Formula & Space group & System & Method & Remark & Magnetic moment [μB/atom] & observed \\
\hline
NiRuF6 & P312 & - & TPSS & - & 0.50 & - \\
double perovskite CrO$_6$SbSr$_2$ & No. 12 & 120° spiral magnetic order & HSE06 & - & 0.00 & - \\
AgInMnTe2 & I-4m2 & - & HSE06 & - & 0.00 & - \\
strontium copper fluoride (Sr$_2$CuF$_6$) & No. 64 & - & r²SCAN & - & 0.11 & - \\
intermetallic Sc$_4$ZrFe$_5$ & No. 123 & - & MS-PBEl & - & 0.12 & - \\
As$_2$MnO$_6$ & No. 162 & using the MnSb$_2$O$_6$ cell parameters & HSE06 & - & 0.56 & - \\
intermetallic IrNi$_4$Ag & No. 156 & - & PBEsol+SOC & - & 0.47 & - \\
intermetallic CrNi$_8$ & No. 139 & - & GAM & - & 0.79 & CrNi8 (alloy, Fm-3m): saturation moment per atom 0.0415 μB (5 K, SQUID magnetometry) \\
intermetallic FePtNi$_{14}$ & No. 38 & biaxial ε$_∥$ = -0.75%, (100) plane & HSE06 & - & 0.93 & - \\
vanadium arsenide (V$_3$As$_2$) & No. 83 & - & LDA & - & 0.14 & - \\
dysprosium tin oxide (DySnO) & No. 129 & - & WC & not the ground state & 1.62 & - \\
intermetallic Co$_7$Al & No. 225 & - & TM & - & 1.31 & - \\
gadolinium silver sulfide (GdAgS$_2$) & No. 166 & - & r²SCAN & - & 1.75 & - \\
intermetallic Cr$_5$Ru$_3$ & No. 65 & - & PBEsol+SOC & - & 0.01 & - \\
MnZn7 & R-3m & - & r²SCAN & - & 0.00 & - \\
intermetallic RhPtNiGa & No. 216 & biaxial ε$_∥$ = +0.75%, (110) plane & r²SCAN & - & 0.31 & - \\
copper nickel oxide (CuNiO$_2$) & No. 15 & - & AM05 & - & 0.22 & - \\
intermetallic LaMn$_2$Sn$_2$ & No. 139 & - & HISS & - & 0.00 & - \\
potassium rhenium fluoride (KReF$_6$) & No. 166 & - & r²SCAN & - & 0.25 & - \\
intermetallic Fe$_5$Co$_2$Pt & No. 160 & biaxial ε$_∥$ = +4.5%, (0001) plane & r²SCAN & - & 2.38 & - \\
vanadium tin platinum telluride (VSn$_2$PtTe$_8$) & No. 156 & - & r²SCAN+rVV10 & - & 0.14 & - \\
MnCO₃ & No. 13 & up-up-down magnetic order & HSE06 & - & 0.33 & - \\
intermetallic Co$_4$InNi & No. 187 & - & LDA & - & 1.13 & - \\
PbNi₂Dy & Fm-3m & - & HISS & - & 1.41 & - \\
rubidium copper nickel chloride (Rb$_2$CuNiCl$_6$) & No. 164 & biaxial ε$_∥$ = -1%, (0001) plane & HSE06 & - & 0.30 & - \\
Fe5Pt4Ni4 & I4/m & - & PBEsol & - & 1.36 & - \\
intermetallic CoRhNiAg & No. 35 & - & r²SCAN & - & 0.83 & - \\
cobalt nickel chloride (CoNiCl$_6$) & No. 162 & +3% strain along the [0001] axis, no transverse cell relaxation & r²SCAN+rVV10 & - & 0.12 & - \\
CrCo2CuN & P4/mmm & on the lattice of CrCo2PdN & PBEsol & - & 0.81 & - \\
tungsten vanadium chromium nitride (W$_3$VCrN$_5$) & No. 160 & external pressure of 1.5 GPa & PBEsol & not the ground state & 0.29 & - \\
intermetallic CrMn$_2$Co & No. 225 & - & PBEsol & doubtful & 1.20 & - \\
intermetallic Rh$_3$Co$_4$Ni & No. 6 & - & BEEF-vdW & - & 1.15 & - \\